Computed values

DFT-r2SCAN predicts that RbBa3Ca12Nb16O48 (Pmmm) has a shear modulus of 88 GPa and a Young's modulus of 227 GPa.
DFT-r2SCAN predicts that MgMoO4 (P-1) has a volume of 16.3 Å³/atom. In experiments on MgMoO4 (C2/m), the volume is 13.23 Å³/atom (293 K, diffraction).
r2SCAN+D4 gives Si2OS3 (C2) a density of 2.31 g/cm³ and an energy above competing phases of 84 meV/atom.
DFT-HSE06 predicts that CsKI2 (P4/nmm) has a calculated band gap of 4.88 eV.
Boltzmann equation in PET-MAD, on a structure that the potential relaxed and DFT didn't predicts that PtSe (P42/m) (temperature: 300) has a share of the lattice thermal conductivity that is tunnelling between modes at 300 K by the Boltzmann equation in a learned potential of 0.48 %, a share of the heat-carrying phonons' scattering that is by four-phonon collisions at 300 K by the Boltzmann equation in a learned potential of 7.8 %, a free path beyond which half of the heat is carried at 300 K by the Boltzmann equation in a learned potential of 218.3 nm, a lattice thermal conductivity along a at 300 K by the Boltzmann equation in a learned potential of 22.16 W/(m K), a lattice thermal conductivity along b at 300 K by the Boltzmann equation in a learned potential of 22.16 W/(m K) and a lattice thermal conductivity along c at 300 K by the Boltzmann equation in a learned potential of 18.31 W/(m K).
DFT-PBEsol predicts that ThBiSb (I4/mmm) has a calculated band gap of 0.00 eV.
r2SCAN+rVV10 predicts that LiScS2 (P63mc) has a bulk modulus of 57 GPa.
DFT-r2SCAN predicts that the (310) surface plane of Pb5Te4I (I4/m) (remark: perhaps lowered by a distortion) has a surface energy of 0.16 J/m2.
DFT-r2SCAN predicts that the (010) surface plane of Co3Si2P4 (P21/c) has a work function of 4.83 eV.
DFT-r2SCAN predicts that W3MoAl4B4 (Amm2) has a bulk modulus of 240 GPa.
r2SCAN+U predicts that Pt13V8O42 (C2/m) has a volume of 10.9 Å³/atom.
DFT-r2SCAN gives KBa2CaHf3TaO12 (P1) a bulk modulus of 151 GPa.
DFT-r2SCAN gives Ca2PdSi (P21/m) a formation energy of -0.67 eV/atom.
DFT-r2SCAN predicts that Mg2AgB3 (P-3m1) has a formation energy of -0.15 eV/atom.
r2SCAN+rVV10 predicts that Sb2Te3 (Pnma) has a density of 6.02 g/cm³, an energy above competing phases of 16 meV/atom and a cohesive energy of 2.73 eV/atom. Experiment gives Sb2Te3 (R-3m) a density of 6.5 g/cm³ (300 K) and a cohesive energy of 2.53 eV per atom (heats of formation).
DFT-r2SCAN predicts that B1 CrN has a formation energy of -0.86 eV/atom. In experiments on CrN (Fm-3m), the formation enthalpy is -123.1 kJ/mol (298 K).